With HSE06 hybrid DFT, we obtain for a strontium-on-barium substitution (6-fold site) in Ba<sub>3</sub>Mg<sub>2</sub>As<sub>4</sub> (No. 12) (site fraction 1/12) a calculated widest gap near the Fermi level of 0.258 eV and a calculated gap between filled and empty levels of 0.258 eV.
With GGA-PBEsol, we obtain for P substituting for Ge in VCoGe (F-43m) (1 in 8) a calculated widest gap near the Fermi level of 0.672 eV and a calculated gap between filled and empty levels of 0.000 eV.
With Hartree-Fock, we obtain for ilmenite CoMnO<sub>3</sub> a calculated widest gap near the Fermi level of 11.03 eV and a calculated gap between filled and empty levels of 11.03 eV.
Calculations on a platinum-on-magnesium substitution (site 1 of 2) in clinopyroxene MgGeO<sub>3</sub> (No. 15) (site fraction 1/8) with HSE06 hybrid DFT yield a calculated widest gap near the Fermi level of 2.078 eV and a calculated gap between filled and empty levels of 2.078 eV. Experiment gives undoped MgGeO3 (Pbca) an optical gap of 5.68 eV (polycrystal, 295 K, diffuse reflectance).
Calculations on NaBi2TaO6 (R3) with OFR2 yield a calculated widest gap near the Fermi level of 3.197 eV and a calculated gap between filled and empty levels of 3.197 eV.
Calculations on Ni substituting for Cu in BaCuPS4 (I-4) (1 in 4) with DD-r2SCANH yield a calculated widest gap near the Fermi level of 3.463 eV, a calculated gap between filled and empty levels of 3.463 eV, a net spin moment of the cell of 1 μB and a largest spin moment on one atom of 0.890 μB.
Calculations on SrLa<sub>2</sub>RuO<sub>6</sub> (No. 148) with GW (G₀W₀@r2SCAN) (remark: doubtful) yield a calculated widest gap near the Fermi level of 1.763 eV.
Calculations on a neutral Se-on-Sn antisite in RaAg2SnSe4 (I222) (32-atom cell) with DD-r2SCANH yield a calculated widest gap near the Fermi level of 1.489 eV and a calculated gap between filled and empty levels of 1.489 eV.
Calculations on a phosphorus-on-boron substitution (site 1 of 5) in MgB<sub>7</sub> (No. 12) (site fraction 1/56) with TM yield a calculated widest gap near the Fermi level of 0.703 eV and a calculated gap between filled and empty levels of 0.086 eV. As measured, undoped MgB7 (Imma) has a band gap of 1.9 eV (single crystal, UV-vis spectroscopy).
With GGA-PBEsol, we obtain for a vanadium-on-titanium substitution in Sr<sub>2</sub>TiO<sub>3</sub>F<sub>2</sub> (No. 129) (dopant: V, 12.5%) (remark: doubtful) a calculated widest gap near the Fermi level of 1.595 eV. In the lab, undoped Sr2TiO3F2 (P4/nmm) shows a band gap of 3.36 eV (powder, 295 K, diffuse reflectance).
Calculations on a zinc-on-indium substitution (next to 2 As and 2 P) in ordered In<sub>0.6</sub>Ga<sub>0.4</sub>P<sub>0.8</sub>As<sub>0.2</sub> (No. 119) (site fraction 1/9) with GGA-PBEsol (remark: doubtful: it relaxed to a cell whose proportions differ from the given one's by over 8%) yield a calculated widest gap near the Fermi level of 0.617 eV and a calculated gap between filled and empty levels of 0.000 eV.
Calculations on an aluminum-on-silicon substitution (site 2 of 3) in ordered Sn<sub>0.0625</sub>Ge<sub>0.75</sub>Si<sub>0.1875</sub> (No. 156) (site fraction 1/9) with HSE06 hybrid DFT yield a calculated widest gap near the Fermi level of 0.363 eV and a calculated gap between filled and empty levels of 0.000 eV.